compound; symmetry; method; formation enthalpy [eV/atom]; experiment
C15 HfCo2; Fd-3m; PET-OMat (a learned potential that was trained on PBE), at its own relaxed structure and not DFT's; -0.38; formation enthalpy = -118 kJ/mol (by direct synthesis calorimetry)